Calculated properties

| compound | space group | system | theory | remark | net magnetization [μ_B/atom] | observed |
|---|---|---|---|---|---|---|
| cubic PtNi3 | Pm-3m | using the Ni3Fe cell parameters | PW91 | - | 0.45 | unstrained PtNi3 (Cu3Au type, Pm-3m): saturation moment per atom = 0.415 μB (0 K, ordered state) |
| cubic TiFeLaBaO6 | F-43m | - | r2SCAN | - | 0.50 | - |
| trigonal NiMn2S2Se | P3m1 | biaxially strained by -1% in the (11-20) plane | PBEsol | doubtful | 1.22 | - |
| tetragonal NiCu | P4/mmm | - | WC | - | 0.24 | - |
| orthorhombic ordered Ba0.5Ca0.5RuO3 | Imm2 | using the BaSrRu2O6 cell parameters | r2SCAN | - | 0.40 | - |
| orthorhombic MnCs2Te2 | Ibam | under uniaxial strain of -4.5% in the [010] direction | PBEsol+U | - | 1.00 | - |
| cubic NiFe | Pm-3m | - | PBE | - | 1.76 | Fe0.5Ni0.5 (alloy, Fm-3m): saturation moment per atom = 1.65 μB (magnetisation) |
| tetragonal PtCo4Fe5 | P4/mmm | - | MS2 | - | 2.20 | - |
| cubic Cr2CuSe4 | Fd-3m | - | PBEsol | - | 0.73 | saturation moment per atom = 0.706 μB (normal spinel) |
| trigonal AlCuCo2 | P3m1 | - | PW91 | - | 0.75 | - |
| Bi2FeAlO6 | Pmm2 | +2% biaxial strain in the (001) plane, other dimensions held | rev-vdW-DF2 | not the ground state | 0.50 | - |
| rhombohedral CuFe2LiO6 | R32 | using the LiOs2CuO6 cell parameters | PBE | - | 0.58 | - |
| orthorhombic NbVO4 | Cmmm | biaxially strained by +0.5% in the (001) plane | PBE | - | 0.31 | - |
| Hf2WVO8 | Cmmm | +2% biaxial strain in the (100) plane | LDA | - | 0.24 | - |
| monoclinic Mn2GeMoO7 | Cm | - | r2SCANh | - | 0.91 | - |
| hexagonal CrWTe4 | P-6m2 | - | optB88-vdW | doubtful: the run may have ended in a false, metastable or unconverged electronic or spin state | 0.34 | - |
| cubic Mn4ZnFeO8 | F-43m | - | PBE+U | - | 0.86 | - |
| Fe2Co3Ni | Cm | +2.25% biaxial strain in the (100) plane | PBE | - | 1.85 | - |
| monoclinic Fe2NiRb4O6 | C2/m | - | PBE+U | - | 0.46 | - |
| cubic CoCu3 | Fm-3m | - | r2SCAN | not the ground state | 0.49 | - |
| Ir3Co7 | P3m1 | at 2.5 GPa | PBEsol | doubtful: the run may have ended in a false, metastable or unconverged electronic or spin state | 1.00 | - |
| tetragonal TiTaHf2O8 | P-4m2 | - | PBE | - | 0.05 | - |
| RbNiCl3 | P63/mmc | - | rev-vdW-DF2+U | - | 0.40 | - |
| orthorhombic ordered Ba0.5Sr0.5Ni2O4 | Pmmn | - | r2SCAN | - | 0.29 | - |
| tetragonal SnFe2PbO6 | P4/mmm | at 1.5 gigapascals | PBEsol | - | 0.66 | - |
| triclinic NiP2O6 | P-1 | - | PBEsol | - | 0.22 | - |
| tetragonal RuTiSr2O6 | I4/m | biaxially strained by +0.8% in the (001) plane | AM05 | - | 0.19 | - |
| orthorhombic TlCoCsF6 | Imma | - | r2SCAN | - | 0.00 | - |
| Sr2RuNbO6 | P4/mcc | - | HSE06 | - | 0.00 | - |
| calcite-type NiCO3 | - | - | WC | - | 0.00 | - |
| tetragonal ZnCoPb2O4 | P4/mmm | - | PBEsol | - | 0.25 | - |
| orthorhombic NiPd2CoFe2 | Amm2 | under uniaxial strain of +3% in the [010] direction | PBE | - | 1.49 | - |